Simulation summary

zinc-blende ZnS; Stillinger-Weber (force field); cell volume per atom 19.7 Å³ per atom [measured: volume 19.09 Å³/atom (diffraction)]